{"formula": "W2MoO8", "sg": "Amm2, No. 38", "xc": "DFT-HSE06", "density of states within about 0.4 eV of the Fermi level [states/eV per atom]": 0.145}
{"formula": "CrWB", "sg": "Pnma, No. 62", "case": "neutral Cr-on-W antisite, 24-atom cell", "xc": "r2SCAN+rVV10", "density of states within about 0.4 eV of the Fermi level [states/eV per atom]": 0.639}
{"formula": "Ta3Mo5", "sg": "P4/mmm", "case": "W substituting for Mo (next to 2 Mo and 6 Ta), 1 in 20", "xc": "HSE12", "density of states within about 0.4 eV of the Fermi level [states/eV per atom]": 0.427}
{"formula": "GaAg4Au", "sg": "Amm2, No. 38", "case": "Al substituting for Ga, 1 in 6", "xc": "DFT-r2SCAN", "density of states within about 0.4 eV of the Fermi level [states/eV per atom]": 0.254}
{"formula": "SnRhU", "sg": "P-62m, No. 189", "observed": "ordered moment = 2.1 μB (for U, by neutron scattering)", "xc": "PBEsol+D3(BJ)-ATM", "density of states within about 0.4 eV of the Fermi level [states/eV per atom]": 1.935, "spin polarisation near the Fermi level [%]": 78.97, "largest spin moment on one atom [μB]": 1.899}
{"formula": "PdNb2S6", "sg": "C2/m", "case": "Cl substituting for S (site 1 of 3), 1 in 18", "xc": "mBEEF", "density of states within about 0.4 eV of the Fermi level [states/eV per atom]": 0.173}
{"formula": "WTaS4", "sg": "Pmmn, No. 59", "case": "neutral vacant S site (next to 2 Ta and 1 W), 24-atom cell", "xc": "HISS", "density of states within about 0.4 eV of the Fermi level [states/eV per atom]": 0.172}
{"formula": "SnPd6Ca2", "sg": "P-3, No. 147", "case": "neutral O interstitial defect, 27-atom cell", "xc": "DFT-HSE06", "density of states within about 0.4 eV of the Fermi level [states/eV per atom]": 0.284}
{"formula": "MnV2Ti", "sg": "Immm, No. 71", "case": "neutral Ti-on-vanadium antisite, 36-atom cell", "xc": "r2SCAN+rVV10", "density of states within about 0.4 eV of the Fermi level [states/eV per atom]": 0.975}
{"formula": "Nb3TaZr4N8", "sg": "Amm2, No. 38", "xc": "HSEsol", "density of states within about 0.4 eV of the Fermi level [states/eV per atom]": 0.324}
{"formula": "YAg7Al5", "sg": "C2", "case": "Ge substituting for Al (next to 6 Ag and 4 Al), 1 in 10", "xc": "optB88-vdW", "density of states within about 0.4 eV of the Fermi level [states/eV per atom]": 0.312}
{"formula": "Sr2Bi3", "sg": "Pnna", "case": "neutral Sr vacancy (site 2 of 2), 40-atom cell", "xc": "DFT-HSE06", "remark": "doubtful", "density of states within about 0.4 eV of the Fermi level [states/eV per atom]": 0.268}
{"formula": "ordered GeS0.5Se0.5", "sg": "P3m1, No. 156", "case": "Sb substituting for Se, 1 in 9", "xc": "DFT-HSE06", "density of states within about 0.4 eV of the Fermi level [states/eV per atom]": 0.082}
{"formula": "AlGa2Mg3", "sg": "Ibam, No. 72", "xc": "DFT-PBEsol", "density of states within about 0.4 eV of the Fermi level [states/eV per atom]": 0.324}
{"formula": "Cu2PdHf2", "sg": "P4/mbm, No. 127", "xc": "DFT-HSE06", "density of states within about 0.4 eV of the Fermi level [states/eV per atom]": 0.591}
{"formula": "In2AuNi2", "sg": "P3m1, No. 156", "case": "Ag substituting for Ni (next to 6 Au, 2 In and 3 Ni), 1 in 12", "xc": "r2SCAN+SOC", "density of states within about 0.4 eV of the Fermi level [states/eV per atom]": 0.508}
{"formula": "NiRu2Ba3O9", "sg": "P-3m1, No. 164", "case": "neutral vacant Ba site (site 1 of 2), 30-atom cell", "xc": "DFT-PBEsol", "remark": "not the ground state", "density of states within about 0.4 eV of the Fermi level [states/eV per atom]": 0.667, "spin polarisation near the Fermi level [%]": -3.94, "net spin moment of the cell [μB]": 0.372, "largest spin moment on one atom [μB]": 0.227}
{"formula": "PtCo5Mn6", "sg": "Immm, No. 71", "xc": "DFT-r2SCAN", "density of states within about 0.4 eV of the Fermi level [states/eV per atom]": 0.728, "spin polarisation near the Fermi level [%]": 61.79, "largest spin moment on one atom [μB]": 3.280}
{"formula": "Ga3PdSr2", "sg": "P-6m2, No. 187", "case": "neutral Pd interstitial, 24-atom cell", "xc": "MGGAC", "density of states within about 0.4 eV of the Fermi level [states/eV per atom]": 0.522}
{"formula": "Ta5Ni4P4", "sg": "P-1", "case": "Al substituting for Ni, 1 in 8", "xc": "HSEsol", "density of states within about 0.4 eV of the Fermi level [states/eV per atom]": 0.253}
{"formula": "CoRu5Ta2", "sg": "P4/mmm, No. 123", "case": "Nb substituting for Ta (next to 4 Co and 8 Ru), 25% Nb", "xc": "mBEEF", "density of states within about 0.4 eV of the Fermi level [states/eV per atom]": 1.073}
{"formula": "Pt2Mo2NbSi6", "sg": "Cm, No. 8", "xc": "DFT-HSE06", "density of states within about 0.4 eV of the Fermi level [states/eV per atom]": 0.351}
{"formula": "Ti2Sr2As2OF2", "sg": "I4/mmm, No. 139", "case": "Mn substituting for Ti, 25% Mn", "xc": "DFT (LDA)", "density of states within about 0.4 eV of the Fermi level [states/eV per atom]": 0.376, "spin polarisation near the Fermi level [%]": -9.25, "net spin moment of the cell [μB]": 2.466, "largest spin moment on one atom [μB]": 2.517}
{"formula": "InBa3O", "sg": "Pm-3m, No. 221", "case": "N substituting for O, 12.5% N", "xc": "r2SCAN+D3(BJ)-ATM", "density of states within about 0.4 eV of the Fermi level [states/eV per atom]": 0.770}